Calculated properties

compound, symmetry, case, theory, remark, result, experiment
GeO8Si2Sn, Cmm2, (100) plane strained biaxially by -1.6%, PBEsol, -, average electron effective mass 0.33 m₀, -
ordered AlP0.2As0.8, R3m, -, RPBE, -, average electron effective mass 0.33 m₀, -
PdTaZnZr, P4mm, -, MACE-MPA-0 (machine-learned potential), -, formation energy from the elements -0.19 eV/atom, -
CaO2Zn, P-6m2, -, PBEsol, -, average electron effective mass 0.20 m₀, -
HfO6Pb2Zr, P4mm, -, LAK, doubtful: it includes the strain energy of another functional's geometry, formation energy from the elements -2.90 eV/atom, -
Ag3Al2Cu3, Pm, -, PET-OMAD-S (machine-learned potential), -, formation energy from the elements -0.10 eV/atom, -
GeN2Zn, P2_1/c, -, PBEsol, -, mass per unit volume 5.773 g cm⁻³; nearest-neighbor distance averaged over all atoms 1.890 Å; a 5.478 Å; b-axis lattice constant 6.374 Å; cell parameter along the c axis 5.471 Å; lattice angle β of the conventional cell 91.17 deg, -
BIn2LaO6, R32, fixed LaGa2BO6 cell, PBE, doubtful, harmonic average of the effective mass of holes over crystal directions 1.410 m₀, -
In2GaTe2Se, Immm, +3% uniaxial strain along [010], r2SCAN, -, a 4.192 Å; b-axis lattice constant 6.291 Å; cell parameter along the c axis 12.53 Å; mass per unit volume 6.365 g cm⁻³; nearest-neighbor distance averaged over all atoms 2.907 Å; shortest Ga–neighbor distance in the first coordination shell 2.932 Å, -
ordered Si1.5Ge1.5N4, R3, +1.5% strain applied along the [0001] axis, MACE-MPA-0 (machine-learned potential), -, V/N 10.8 Å³/atom, -
As3BiMg6, R-3m, (0001) plane strained biaxially by +0.75%, PBEsol, -, a 9.220 Å; cell parameter along the c axis 10.19 Å; mass per unit volume 3.849 g cm⁻³; nearest-neighbor distance averaged over all atoms 2.687 Å; shortest Bi–neighbor distance in the first coordination shell 2.940 Å; maximum distance from Bi to its first-shell neighbors 2.940 Å, -
lonsdaleite Ge, -, under 4.5 GPa pressure, PBEsol, without LO-TO splitting, maximum zone-center phonon frequency (no LO-TO splitting) 308 cm⁻¹, "Ge (4-layer polytype, P63/mmc) at ambient pressure: highest zone-centre phonon = 299 cm⁻¹ (powder, Raman)"